Ni₂Pd₁₆B₃ (nickel palladium boride) [C2/m]
functional: r2SCAN
bulk modulus: 171 GPa

DyV₈O₁₂ (dysprosium vanadium oxide) [Imm2]
functional: r²SCAN+U
bulk modulus: 186 GPa

HTB-FeF₃ [Cmcm]
functional: r2SCAN
bulk modulus: 28 GPa
experimental value: FeF3 (R-3c): bulk modulus 12 GPa (powder, high-pressure energy-dispersive X-ray diffraction)

Mn3FeC [Pm-3m]
functional: r2SCAN
bulk modulus: 129 GPa

MnGe2 [I4/mcm]
functional: r2SCAN
bulk modulus: 89 GPa

Mn2GaAl [I4/mmm]
functional: r2SCAN
bulk modulus: 102 GPa

VRuAs (vanadium ruthenium arsenide) [P6̄2m]
functional: PBEsol
bulk modulus: 211 GPa

CaLaMgTaO6 [P21]
functional: r2SCAN
bulk modulus: 153 GPa